[r²SCAN] rhombohedral Ga₄Al₃As₇ (space group No. 146): ΔEf = -0.5 eV/atom
[GGA-PBEsol] rhombohedral Co₄NiCu₃ (space group No. 166): a-axis lattice constant = 4.965 angstrom, c-axis length = 12.16 angstrom, mass density = 9.305 g/cc, mean distance to the closest neighbouring atom = 2.483 angstrom, minimum distance from Co to its nearest neighbors = 2.483 angstrom, maximum distance from Co to its first-shell neighbors = 2.483 angstrom
[vdW-DF2] rhombohedral SrSnF₆ (space group No. 166): conduction-band effective mass = 0.61 m_e
[GGA-PBEsol] orthorhombic RbAuSe (space group No. 63), biaxial ε∥ = -2%, (001) plane: a-axis lattice constant = 6.627 angstrom, b-axis lattice constant = 8.194 angstrom, c-axis length = 6.922 angstrom, mass density = 6.387 g/cc, mean distance to the closest neighbouring atom = 2.738 angstrom, minimum distance from Rb to its nearest neighbors = 3.370 angstrom [experiment: RbAuSe (Cmcm): a = 6.782, b = 8.332, c = 6.744 Å (diffraction, on the paper's own axes)]
[r²SCAN] monoclinic Sr₂MnO₃ (space group No. 15) (remark: not the ground state): ΔEf = -2.6 eV/atom
[HSE06] cubic TiRuRhIn (space group No. 216): mean atomic volume = 15 Å³/atom
[LDA] monoclinic ordered Zr₀.₅Ti₀.₅Te₂ (space group No. 10), [001] axis strained uniaxially by -1% (remark: doubtful): DOS within ~0.2 eV of EF = 0.379 states/eV per atom
[rev-vdW-DF2] orthorhombic Cl (space group No. 64), at 6 GPa (remark: without LO-TO splitting): highest Γ-point phonon frequency = 445 cm^-1 [experiment: Cl (Cmce) at ambient pressure: highest zone-centre phonon = 539 cm⁻¹ (Raman spectroscopy)]
[HSE06] Ir3Pt2Al5 (space group P4/mmm), -1% biaxial strain in the (001) plane: calculated electronic band gap = 0.0 eV
[r²SCAN] rhombohedral ZnInSbTe (space group No. 160): calculated electronic band gap = 0.6 eV
[MGGAC] HNiOF (space group R3m), spins up-up-down-down: net spin moment = 0.0 Bohr magnetons per atom
[r²SCAN] cubic Cs₂KVBr₆ (space group No. 225): mean atomic volume = 36 Å³/atom
[HISS] rhombohedral ordered Cd₀.₆₂₅Hg₀.₃₇₅Se₀.₇₅Te₀.₂₅ (space group No. 160), +1.5% axial strain along [1-100] at fixed cross-section: calculated electronic band gap = 0.5 eV
[PET-OMAD-S (machine-learned potential)] orthorhombic W₃SiC (space group No. 63): K0 = 267 GPa
[PET-MAD-S 1.6 (machine-learned potential)] trigonal Pb₇SiC₄ (space group No. 156): single-crystal elastic constant C44 = 4.70 GPa, νH = 0.378, longitudinal sound speed in the polycrystalline material = 2.583 km/s, polycrystalline transverse sound velocity = 1.146 km/s, θD from the mean sound velocity = 132.7 K
[MS2] rhombohedral Cd₂In₃MnS₈ (space group No. 166): net spin moment = 0.3 Bohr magnetons per atom
[r²SCAN] UReB4 (space group Cmmm) (remark: doubtful: the cells may be in different spin or electronic states, so their differences needn't come from the stated change): ΔEf = -0.6 eV/atom
[GGA-PBEsol] orthorhombic Nb₃FeCu (space group No. 69), biaxial ε∥ = -0.75%, (001) plane: mean atomic volume = 15 Å³/atom
[r²SCAN] NbPd2 (space group Immm), -1.2% biaxial strain in the (001) plane: DOS within ~0.2 eV of EF = 0.583 states/eV per atom, average Fermi velocity = 5.834 10⁵ m/s, E(ε) − E(0) = 5.365 meV per atom, mean in-plane stress σ∥ (positive = tensile) = -4.659 GPa
[GFN1-xTB (tight binding)] cubic Cu (space group No. 225), [001] axis strained uniaxially by +1.5%: mean atomic volume = 14 Å³/atom [experiment: unstrained Cu (Fm-3m): volume = 11.81 Å³/atom (diffraction)]
[PET-OMat-S (machine-learned potential)] Ta3MoCo3Al (space group P-6m2): ΔEf = 0.1 eV/atom
[r²SCAN] monoclinic Sc₆Co₃AsP₂ (space group No. 5), at 2.5 GPa: mean atomic volume = 16 Å³/atom
[HSE06] monoclinic CrInTe₄ (space group No. 10), [010] axis strained uniaxially by -3% (remark: doubtful: it relaxed to a cell whose proportions differ from the given one's by over 8%): mean atomic volume = 29 Å³/atom
[OFR2] orthorhombic Nb₂PtPd₃ (space group No. 25) (remark: doubtful: it includes the strain energy of another functional's geometry): ΔEf = -0.5 eV/atom